rhombohedral lead zirconium oxide (PbZrO3) (R-3) by r2SCANh (remark: without LO-TO splitting) => highest-frequency Γ mode without LO–TO splitting 667 cm^-1
rhombohedral LaAgTi2O6 (R3) by r2SCANh (remark: without LO-TO splitting) => highest-frequency Γ mode without LO–TO splitting 836 cm^-1
rhombohedral AcScO3 (R-3c) by r2SCANh (remark: without LO-TO splitting) => highest-frequency Γ mode without LO–TO splitting 709 cm^-1
tetragonal MgGa2SiAs4 (I-42m) by r2SCANh (remark: without LO-TO splitting) => highest-frequency Γ mode without LO–TO splitting 392 cm^-1
triclinic HgSi2O5 (P-1) by r2SCAN0 (remark: without LO-TO splitting) => highest-frequency Γ mode without LO–TO splitting 1215 cm^-1
trigonal La2YGa3O9 (P3c1) by r2SCAN (remark: without LO-TO splitting) => highest-frequency Γ mode without LO–TO splitting 721 cm^-1
wurtzite magnesium sulphide (P6_3mc) by r2SCAN (remark: without LO-TO splitting) => highest-frequency Γ mode without LO–TO splitting 340 cm^-1; vs experiment: MgS (Fm-3m): highest zone-centre phonon 240 cm⁻¹ (infrared spectroscopy)
orthorhombic LiLa2SbS5 (Pnma) by r2SCAN (remark: without LO-TO splitting) => highest-frequency Γ mode without LO–TO splitting 560 cm^-1
orthorhombic LaGaN2 (Pna2_1) by r2SCAN (remark: without LO-TO splitting) => highest-frequency Γ mode without LO–TO splitting 672 cm^-1
tetragonal rhodium vanadate (RhVO4) (P4_3) by r2SCAN+U (remark: without LO-TO splitting) => highest-frequency Γ mode without LO–TO splitting 804 cm^-1
LaGdO3 (Pna21) by r2SCAN (remark: without LO-TO splitting) => highest-frequency Γ mode without LO–TO splitting 581 cm^-1
Cu2CdTiSe4 (Pmn21) by HSEsol (remark: without LO-TO splitting) => highest-frequency Γ mode without LO–TO splitting 348 cm^-1
Pb2TiPoO6 (C2/m) by HSE06 (remark: without LO-TO splitting) => highest-frequency Γ mode without LO–TO splitting 730 cm^-1
monoclinic LiFeF4 (P2_1/c) by r2SCAN+U (remark: without LO-TO splitting) => highest-frequency Γ mode without LO–TO splitting 582 cm^-1
Ga3AlN4 (Cm) by r2SCAN (remark: without LO-TO splitting) => highest-frequency Γ mode without LO–TO splitting 712 cm^-1
LaHgGaTiO6 (Pc) by r2SCANh (remark: without LO-TO splitting) => highest-frequency Γ mode without LO–TO splitting 772 cm^-1